Calculated properties

UVC2 (Pnma), +2.25% uniaxial strain along [001]
functional: DFT (r2SCAN)
cell parameter a: 5.525 angstrom
length of lattice vector b: 3.165 angstrom
c: 10.98 angstrom
density: 10.83 g/cm³
mean distance to the closest neighbouring atom: 2.155 angstrom
minimum first-shell distance around C: 2.059 angstrom
lab value: UVC2 (Pnma): a = 5.523, b = 3.25, c = 10.714 Å (on the paper's own axes)

Nb (Im-3m), -1.6% biaxial strain in the (110) plane
functional: rev-vdW-DF2
DOS near EF (about ±0.2 eV): 1.564 states/eV per atom
average Fermi velocity: 5.433 10⁵ m/s
strain energy: 4.695 meV atom⁻¹
mean biaxial stress (tension positive): -2.417 GPa

Cs2SnF2I4 (I4/mmm)
functional: BEEF-vdW
atomic volume: 43.7 Å^3/atom

Cu2GaMnSe4 (Aem2)
functional: AM05+SOC
remark: not the ground state
DOS near EF (about ±0.4 eV): 0.379 states/eV per atom
maximum atom-resolved spin moment: 3.912 Bohr magnetons

K2AuLiTe2 (C2/m)
functional: PET-OMat-S (machine-learned potential)
remark: without LO-TO splitting
highest Γ-point phonon frequency: 471 cm^-1

ZrPt2Se6 (C2/m), +2.4% biaxial strain in the (001) plane
functional: rev-vdW-DF2
remark: doubtful: the gap is so narrow that the bands may be inverted
effective mass of electrons: 0.54 m0

ordered MgSe0.125Te0.875 (Fmm2)
functional: MACE-MPA-0 (machine-learned potential)
bulk modulus K: 38 GPa

Sc4SnSe3 (Cmmm), on the lattice of Sc4GeSe3
functional: DFT-PBEsol
θD^el: 368.7 K